{"compound": "lithium selenogallate (LiGaSe2)", "space_group": "P-6m2, hexagonal", "method": "LAK", "density of states within about 0.2 eV of the Fermi level [states/eV per atom]": 0.474}
{"compound": "WMoN2", "space_group": "P63/mmc", "system": "-1.6% biaxial strain in the (0001) plane", "method": "DFT (PBE)", "calculated band gap [eV]": 0.00}
{"compound": "NiTl4", "space_group": "Im-3m, cubic", "system": "at 2 GPa", "method": "DFT (PBEsol)", "volume [Å³ per atom]": 24.3}
{"compound": "TiSnS4", "space_group": "P3m1, trigonal", "method": "PBE+D3(BJ)", "elastic constant C33 [GPa]": 39.87, "elastic constant C44 [GPa]": 8.13, "Poisson's ratio (Hill average)": 0.257}
{"compound": "Bi2Te2Se", "space_group": "R-3m, rhombohedral", "system": "(0001) in-plane biaxial strain of -3%", "method": "GFN1-xTB (tight binding)", "lowest optical phonon at the zone centre (negative if imaginary) [cm⁻¹]": 40.53}
{"compound": "CdZn3Se4", "space_group": "Pmm2", "method": "Stillinger-Weber (force field)", "volume [Å³ per atom]": 23.9}
{"compound": "In4Ga3P6As", "space_group": "Cm", "method": "PET-OMat-S (machine-learned potential)", "shear modulus (Hill average) [GPa]": 36.06, "Young's modulus (Hill average) [GPa]": 90.73, "Poisson's ratio (Hill average)": 0.258, "Vickers hardness (empirical estimate) [GPa]": 5.445, "longitudinal speed of sound in a polycrystal [km/s]": 4.944, "transverse speed of sound in a polycrystal [km/s]": 2.823}
{"compound": "trigonal tellurium", "space_group": "P3121, trigonal", "experiment": "band gap 0.32 eV (trigonal, quoted from earlier literature)", "method": "RPBE", "calculated band gap [eV]": 0.22}